Simulation summary

TASK gives the (010) surface of SrTeO4 [P2/c] (6.0 Å film) an electron affinity of 2.1 eV.
PBEsol gives Al substituting for Fe (site 2 of 2) in MnFe6Ge [P-6m2] (1 in 18) (remark: doubtful) a density of states within about 0.4 eV of the Fermi level of 1.038 states/eV per atom, a spin polarisation near the Fermi level of -11.62 %, a net spin moment of the cell of 14.38 μB and a largest spin moment on one atom of 2.357 μB.
PBEsol predicts that SrYCuSe3 [#11] has a lowest optical phonon at the zone centre (negative if imaginary) of 49.43 cm⁻¹.
PBEsol predicts that In-site Sn in CoNi2InSb [#187] (substituted fraction x = 1/6) (remark: doubtful) has a net spin moment of the cell of 2.19 μB.
PBEsol predicts that a neutral Sc vacancy defect (5-fold site) in Sc3Pd2 [#148] (supercell of 30 atoms) has a density of states within about 0.4 eV of the Fermi level of 1.055 states/eV per atom.
HSE06+D3(BJ) gives S-site I (site 1 of 3) in MoSTe [#156] (substituted fraction x = 1/12) (remark: doubtful: it includes the strain energy of another functional's geometry) a substitution energy of 1.8 eV.
GW (G₀W₀@r2SCAN) predicts that a two-dimensional structure of rhombohedral chromic chloride (2-layer-thick film) has a computed band gap of 4.9 eV. In the lab, CrCl3 (2D monolayer of edge-sharing CrCl6 octahedra, R-3) shows a band gap of 2.68 eV (monolayer, film, 4.3 K, scanning tunnelling spectroscopy).
r²SCAN gives the (11-20) facet of InSnBr3 [#161] (15.9 Å thick film) (remark: doubtful: it includes the strain energy of another functional's geometry) a surface energy of 0.1 J/m².
r²SCAN gives N-site C in YTiNO2 [#24] (substituted fraction x = 1/8) a lattice constant a of 5.460 Å, a lattice constant b of 5.507 Å, a lattice constant c of 7.692 Å, a mean distance from the doped site to its 2 nearest neighbours of 1.980 Å and a change in volume per atom of 0.757 %.
PBEsol gives the neutral P self-interstitial in Rb2PdP2 [#63] (30-atom cell, μi = μi(pure element)) a defect formation energy of 0.5 eV.
r2SCAN+D3(BJ)-ATM predicts that the (010) surface of MgLa2PtO6 [P21/c] (11.3 Å film) has a surface energy of 1.8 J/m².
HSE12s gives the (11-20) facet of gallium(III) antimonide [#166] (8.7 Å thick film) a computed smallest direct gap of 1.147 eV. In experiments on bulk GaSb (zincblende, F-43m), the band gap is 0.75 eV (300 K).